Calculated properties

Compound & Symmetry & System & Theory & Remark & Calculated energy gap [eV] & expt. \\
\hline
LuMoO4 & C2/c & - & r²SCAN+rVV10 & - & 0.15 & - \\
ordered HgTe$_{0.875}$Se$_{0.125}$ & #216 & - & DFT-HSE06 & - & 0.00 & - \\
In$_2$O$_6$SnZn & #146 & - & DD-r²SCANH with spin-orbit coupling & - & 3.96 & - \\
Sr3CaMn3TiO12 & Pma2 & - & DFT-HSE06 & - & 1.96 & - \\
C$_2$CuN$_2$S$_2$ & #2 & - & DFT-HSE06 & - & 2.27 & band gap 1.3 eV (triclinic chain structure, powder, diffuse reflectance) \\
Al$_{31}$N$_{32}$Tl & #215 & - & DFT-HSE06 & - & 4.44 & - \\
Ni$_7$Pt$_4$ & #2 & - & DFT-r2SCAN & - & 0.00 & - \\
BaBr$_2$O$_6$ & #15 & - & DFT-HSE06 & - & 6.17 & - \\
K6MnTe4 & P63mc & - & DFT-HSE06 & - & 2.55 & - \\
MgO$_6$V$_2$ & #12 & - & HSEsol & - & 4.33 & - \\
As$_{24}$Ga$_{31}$NbSb$_8$ & #160 & - & r²SCAN+rVV10 & - & 0.38 & - \\
Cd$_2$MgSe$_3$ & #44 & - & DD-r²SCANH with spin-orbit coupling & - & 2.60 & - \\
Li2C2O4 & P21/c & - & r²SCAN+rVV10 & - & 3.88 & - \\
SrO3 & Aea2 & - & DFT-HSE06 & - & 4.48 & - \\
HgRb$_2$Te$_2$ & #72 & - & DFT-HSE06 & - & 2.01 & - \\
P$_2$S$_8$Zn$_3$ & #118 & - & DFT-HSE06 & - & 3.47 & band gap 3.12 eV (optical) \\
CrNa$_4$O$_5$ & #79 & - & r²SCAN+U & - & 1.38 & - \\
ordered ZnSe$_{0.75}$S$_{0.25}$ & #215 & - & evGW0 & - & 3.05 & - \\
calcite LuBO3 & R-3c & - & DD-r²SCANH with spin-orbit coupling & - & 8.61 & - \\
GeMgO$_3$ ilmenite & - & - & DFT-HSE06 & - & 5.91 & GeMgO3 (Pbca): optical gap 5.68 eV (polycrystal, 295 K, diffuse reflectance) \\
Bi$_{24}$O$_{41}$V$_2$ & #16 & - & DFT-HSE06 & - & 2.80 & - \\
ordered ZnTe$_{0.5}$S$_{0.5}$ & #8 & - & an optimally tuned hybrid with spin-orbit coupling & - & 2.52 & ZnTe0.5S0.5 (alloy): band gap 2.36 eV \\
Au$_3$Nd$_3$Sb$_4$ & #220 & - & HSE06+D3 & 4f levels left out & 0.87 & - \\
ternary skutterudite Co$_2$Ge$_3$Se$_3$ & - & NSP calculation & r²SCAN+rVV10 & - & 0.74 & - \\